Formula	Symmetry	Case	Method	Average volume per atom [Å³ per atom]	experimental value
NbHfCN	R3m, rhombohedral	-1% uniaxial strain parallel to [0001]	DFT-PBEsol	11.2	-
clausthalite (PbSe)	-	+1.6% uniaxial strain parallel to [110]	PET-MAD-S 1.6 (machine-learned potential)	29.7	unstrained PbSe (Fm-3m): volume 28.45 Å³/atom (120 K, diffraction)
InLiSe₂	Pna2₁, orthorhombic	biaxial ε∥ = -1%, (010) plane	r2SCAN+rVV10	25.8	-
Cu2GaScO4	P-3m1	-	SevenNet-0+D3(BJ) (machine-learned potential)	11.9	-